Simulation summary

## monoclinic Sc₅S₂ (space group C2/c, #15)
DFT-r2SCAN results
bulk modulus: 76 GPa

## Sc2OsPb (space group P4/mmm)
DFT-r2SCAN results
bulk modulus: 87 GPa

## orthorhombic Pd₃Sr₂Sb₂As (space group Immm, #71)
DFT-r2SCAN results
bulk modulus: 75 GPa

## cubic NbLuBa₂O₆ (space group Fm3̄m, #225)
DFT-r2SCAN results
bulk modulus: 154 GPa

## orthorhombic Al₂Se₂S (space group Imm2, #44)
r²SCAN+rVV10 results
bulk modulus: 36 GPa

## orthorhombic Rh₃La₂Si₅ (space group Ibam, #72)
r²SCAN+rVV10 results
bulk modulus: 149 GPa

## tetragonal Pd₂TmLi₂ (space group I4/mmm, #139)
DFT-r2SCAN results
bulk modulus: 55 GPa

## Pd3As (space group I-4)
DFT-r2SCAN results
bulk modulus: 164 GPa

## Ir₂Cd₂O₇ pyrochlore
DFT-r2SCAN results
bulk modulus: 191 GPa

## trigonal NiS₂O₆F₂ (space group P3̄, #147)
r²SCAN+U+rVV10 results
bulk modulus: 26 GPa

## tetragonal In₃ZnCa₄ (space group P4/mmm, #123)
DFT-r2SCAN results
bulk modulus: 38 GPa

## MgGaAl (space group Pnma)
DFT-r2SCAN results
bulk modulus: 67 GPa

## orthorhombic NiFe₃ (space group Cmmm, #65)
DFT-r2SCAN results
bulk modulus: 182 GPa

## trigonal BaGe₄O₉ (space group P321, #150)
r²SCAN+rVV10 results
bulk modulus: 102 GPa

## hexagonal TlPdDy (space group P6̄2m, #189)
DFT-r2SCAN results
bulk modulus: 94 GPa

## rhombohedral AgSbTe₂
r²SCAN+rVV10 results
bulk modulus: 57 GPa
measured: AgSbTe2 (rocksalt (B1), disordered Ag/Sb, Fm-3m): bulk modulus = 45 GPa (powder, 300 K, high-pressure X-ray diffraction)